Computed values

C11b niobium disilicide was studied in LDA, where its length of lattice vector a equals 3.244 Å, its lattice parameter c equals 8.163 Å, its crystallographic density Dx equals 5.764 g/cm^3, its mean NN distance equals 2.661 Å, its shortest Nb–neighbor distance in the first coordination shell equals 2.673 Å and its longest Nb–neighbour distance in the first coordination sphere equals 2.710 Å. As measured, NbSi2 (hexagonal, P6222) has a density of 5.45 g/cm³.

wurtzite aluminum nitride was studied in PBEsol, where its cell volume per atom equals 11 Å³ per atom. As measured, it has a volume of 10.43 Å³/atom (diffraction).

Within PBEsol, hexagonal CaNaP (P6̄2m) is found to have a heat of formation of -0.8 eV/atom.

monoclinic Au₂Ni₃Sn₂ (Cm) (-2.4% uniaxial strain along [010]) was studied in PET-OMat-S (machine-learned potential), where its cell volume per atom equals 17 Å³ per atom.

Within PBEsol, cubic Cs₂CuF₆ (Fm3̄m) (-3% uniaxial strain along [111]) is found to have an electronic density of states near the Fermi level (within about 0.2 eV) of 0.604 states/eV per atom, a spin polarisation near the Fermi level of 99.89 % and a largest on-site spin moment of 0.479 μB.

Within PBEsol, Cu2InAlO4 (P-6m2) (-1% uniaxial strain along [0001]) is found to have a cell volume per atom of 12 Å³ per atom.

KLaBiTaO6 (P4mm) was studied in PBE, where its cell volume per atom equals 17 Å³ per atom.

Within WC, alpha-tin (remark: doubtful) is found to have an electronic density of states near the Fermi level (within about 0.2 eV) of 0.068 states/eV per atom.

rhombohedral Mg₆S₇Zn (R3̄m) (+0.75% uniaxial strain along [0001]) was studied in PBE, where its CBM effective mass equals 0.41 m_e.

Within PBEsol, monoclinic ordered Ta₀.₅Nb₀.₅O₂ (P2₁/c) is found to have an electronic density of states near the Fermi level (within about 0.4 eV) of 0.438 states/eV per atom.

Within PET-MAD-S 1.6 (machine-learned potential), cubic Cl₆CsKTe (F4̄3m) (remark: without LO-TO splitting) is found to have a highest-frequency Γ mode without LO–TO splitting of 287 cm-1.

hexagonal B₄ReTa (P6̄m2) was studied in SevenNet-l3i5 (machine-learned potential), where its cell volume per atom equals 9 Å³ per atom.

Within r2SCAN, cubic MoO₃ (molybdenum trioxide) (Pm3̄m) (on the lattice of ReO3) (remark: without LO-TO splitting) is found to have a highest-frequency Γ mode without LO–TO splitting of 549 cm-1. When unstrained MoO3 (orthorhombic alpha, Pnma) is measured, the highest zone-centre phonon is 994 cm⁻¹ (powder, micro-Raman).

Within MACE-MPA-0 (machine-learned potential), orthorhombic GePdPtSi (Pmc2₁) is found to have a lowest Γ-point phonon frequency excluding acoustic modes (imaginary reported as negative) of 51.65 cm-1.

Within SevenNet-0+D3(BJ) (machine-learned potential), triclinic CdF₁₂Pt₂Zn (P1̄) is found to have an incompressibility of 36 GPa.

Within HSE06, rhombohedral AlInO₆Sc₂ (R3) (+1.5% biaxial strain in the (0001) plane) (remark: doubtful: it includes the strain energy of another functional's geometry) is found to have an energy difference ΔE with respect to the unstrained lattice of -3.135 meV/atom.

tetragonal NbO₄Ru (I4̄m2) was studied in RPBE (remark: doubtful), where its net spin moment equals 0.1 μB/atom.

Within r²SCAN+D3(BJ)-ATM+SOC, rhombohedral LaRbS₂ (R3̄m) (+2.4% biaxial strain in the (10-10) plane, other dimensions held) is found to have a theoretical bandgap energy of 3.0 eV. Measurements on LaRbS2 (R-3m) find a band gap of 3.84 eV (doped, band edge in photoluminescence excitation).

Within HSE06@PBE, a nanosheet of GeTe (germanium telluride) (-1.5% biaxial strain in its plane) is found to have a VBM depth below vacuum of 3.9 eV.

Within PBE, trigonal N₃TaZr₂ (P3̄m1) is found to have a crystallographic density Dx of 9.644 g/cm^3, a mean NN distance of 2.250 Å, a length of lattice vector a of 3.206 Å, a lattice parameter c of 7.844 Å and an average nearest-neighbor distance at the 6-coordinate Ta site of 2.216 Å.

trigonal AlN₃ScY (P3m1) was studied in r²SCAN+D3(BJ), where its CBM effective mass equals 0.31 m_e.

cubic spinel germanium nitride (-1.5% biaxial strain in the (001) plane) was studied in r²SCAN0, where its theoretical Eg (direct) equals 4.375 eV.

Within HSEsol, trigonal HfS₄Sn (P3̄m1) (on the lattice of HfSnSe4) is found to have a theoretical bandgap energy of 1.9 eV.

Within WC, tetragonal CoFe₄Ni₃ (I4/mmm) is found to have a theoretical bandgap energy of 0.0 eV.